First-principles data

| compound | space group | case | theory | remark | result | experimental value |
|---|---|---|---|---|---|---|
| ilmenite-type CaSnO3 | - | - | DFT (LDA) | - | wavenumber of the lowest-lying optical phonon at the Brillouin zone centre (negative if imaginary) 154.5 1/cm | - |
| LiRuF6 | P312 | +3% biaxial strain in the (11-20) plane | BLYP | - | theoretical energy band gap 1.08 eV | - |
| hexagonal Hf3W3Ge2Si | P-62m, #189 | - | MACE-MPA-0 (machine-learned potential) | without LO-TO splitting | highest-frequency Γ mode without LO–TO splitting 411 1/cm | - |
| gamma′-Ni3Al | Pm-3m | - | AM05 | - | net magnetization 0.16 μB/atom | saturation moment per atom = 0.0575 μB (L12) |
| monoclinic PdTeI2 | P21/m, #11 | - | r²SCAN+rVV10 | doubtful: it includes the strain energy of another functional's geometry | formation enthalpy -0.47 eV atom⁻¹ | - |
| AlB2-type CrB2 | P6/mmm, #191 | - | OFR2 | - | theoretical energy band gap 0.00 eV | band gap = 0 eV (a metal, no gap) |
| WS3 | Pmma | - | DFT (r2SCAN) | - | mean atomic volume 29.9 Å3/atom | - |
| Cs2SrFeO6 | Fm-3m | - | DFT (r2SCAN) | not the ground state; doubtful | wavenumber of the lowest-lying optical phonon at the Brillouin zone centre (negative if imaginary) -1188 1/cm | - |
| orthorhombic strontium titanium oxide (Sr2TiO4) | Pbam, #55 | - | DFT (PBEsol) | - | bulk modulus B 122 GPa | - |
| rhombohedral scandium indium hafnium selenide (Sc3In3HfSe8) | R-3m, #166 | - | DFT (r2SCAN) | - | wavenumber of the lowest-lying optical phonon at the Brillouin zone centre (negative if imaginary) 22.23 1/cm | - |
| Cs5F4Br | C2/m | - | DFT (PBEsol) | - | formation enthalpy -2.48 eV atom⁻¹ | - |
| tetragonal Ir6SiGe | I-42m, #121 | under uniaxial strain of +1.5% in the [001] direction | hybrid DFT (HSE06) | - | DOS within ~0.2 eV of EF 0.433 states/eV per atom; energy difference ΔE with respect to the unstrained lattice 4.010 meV atom⁻¹; σ (uniaxial, tension positive) 6.143 GPa | - |
| tetragonal calcium platinum selenide (Ca2PtSe) | P4/mmm, #123 | - | DFT (PBEsol) | without LO-TO splitting | highest-frequency Γ mode without LO–TO splitting 205 1/cm | - |
| monoclinic Mo5S6Se4 | Cm, #8 | - | rVV10 | - | harmonic mean of the directional hole effective masses 0.844 m_e | - |
| tetragonal strontium calcium antimonide (SrCaSb) | I4/mmm, #139 | - | LDA+SOC | without LO-TO splitting | highest-frequency Γ mode without LO–TO splitting 216 1/cm | - |
| cubic Mg-Hf-Ir compound MgHfIr2 | Fm-3m, #225 | - | hybrid DFT (HSE06) | - | mean atomic volume 15.9 Å3/atom | - |
| monoclinic sodium lanthanum ruthenium oxide (NaLa2RuO6) | C2/m, #12 | - | DFT (PBEsol) | not the ground state; doubtful | effective mass of electrons 1.36 m_e | - |
| triclinic Al2Te2ClI | P1, #1 | - | PET-MAD-S 1.6+D3(BJ) (machine-learned potential) | - | mean atomic volume 34.2 Å3/atom | - |
| tetragonal Y2Sc4In2PN | I4/mmm, #139 | - | DFT (r2SCAN) | - | DOS within ~0.4 eV of EF 0.499 states/eV per atom; max. Γ phonon freq. (computed cell) 465.5 1/cm | - |
| trigonal HfNb2Si2C5 | P3m1, #156 | - | hybrid DFT (HSE06) | - | theoretical energy band gap 0.00 eV | - |
| rock-salt CaSe | - | under uniaxial strain of +1.5% in the [111] direction | DFT (LDA) | - | mean atomic volume 24.6 Å3/atom | - |
| orthorhombic K2MgBrClI2 | Immm, #71 | - | DFT (PBEsol) | - | average high-frequency dielectric constant 3.259; n_avg (long-wavelength limit, mean over directions) 1.805 | - |
| orthorhombic vanadium molybdenum oxide (V2MoO8) | Cmm2, #35 | - | DFT (r2SCAN) | doubtful: two programs disagree under PBEsol | length of lattice vector c 4.145 Å; shortest V–neighbor distance in the first coordination shell 1.580 Å | a = 3.62, b = 19.4, c = 4.13 Å (diffraction, on the paper's own axes) |
| orthorhombic KTlGeCl5Br | Imm2, #44 | - | hybrid DFT (HSE06) | - | theoretical lowest direct band-gap energy E_dir 2.817 eV | - |
| rhombohedral CdAl4P4Se | R3m, #160 | - | MACE-MPA-0 (machine-learned potential) | - | C44 27.77 GPa; ν (Hill average) 0.317; aggregate compressional wave velocity VP 6.357 km/s; vt (polycrystal) 3.291 km/s; elastic Debye temperature θD 390.6 K | - |
| B19 WIr | - | - | MS1 | - | DOS within ~0.2 eV of EF 0.581 states/eV per atom; avg. Fermi velocity vF 6.012 10⁵ m/s | - |
| tetragonal V-Mo compound V7Mo | I4/mmm, #139 | - | PET-OMat-S (machine-learned potential) | - | G_Hill 17.21 GPa; VRH Young's modulus 50.00 GPa; C11 200.6 GPa; C12 187.6 GPa; C13 139.5 GPa; C33 252.4 GPa | - |
| tetragonal Al2BP3 | I-4m2, #119 | +2.25% [001]/[110] shear strain | PBEsol+D3(BJ) | - | energy difference ΔE with respect to the unstrained lattice 1.765 meV atom⁻¹; shear stress 1.494 GPa | - |
| rhombohedral Ba4SSe3 | R-3m, #166 | - | B3PW91 | - | theoretical energy band gap 3.31 eV | - |
| hexagonal La-Ir-Pt compound LaIr3Pt2 | P6/mmm, #191 | - | DFT (PBEsol) | - | wavenumber of the lowest-lying optical phonon at the Brillouin zone centre (negative if imaginary) 51.55 1/cm | - |
| orthorhombic Ta-Al-Ir compound TaAlIr3 | Cmcm, #63 | - | DFT (r2SCAN) | - | formation enthalpy -0.63 eV atom⁻¹ | - |
| orthorhombic In5N4As | Imm2, #44 | - | HISS | - | theoretical energy band gap 0.00 eV | - |